{"formula": "orthorhombic BaNb2O6", "sg": "Pmma", "xc": "HSE", "calculated VBM–CBM gap [eV]": 3.27, "experiment": "BaNb2O6 (C2221): band gap = 3.77 eV (powder, diffuse reflectance)"}
{"formula": "tetragonal HfSeI(101) slab", "sg": "P42/mmc", "xc": "r2SCAN+rVV10", "E_surf [J/m²]": 0.51}
{"formula": "rhombohedral Cr5Al2C3(01-15) slab", "sg": "R-3m", "xc": "r²SCAN", "E_surf [J/m²]": 1.92}
{"formula": "tetragonal SmCr4Al8", "sg": "I4/mmm", "xc": "r2SCAN+rVV10", "remark": "4f moments left out", "maximum local magnetic moment [Bohr magnetons]": 2.91, "magnetization [T]": 0.00, "magnitude of the spin polarisation P at the Fermi energy [%]": 0.00, "energy of the lowest non-ferromagnetic order relative to the ferromagnetic state [meV per magnetic atom]": -415}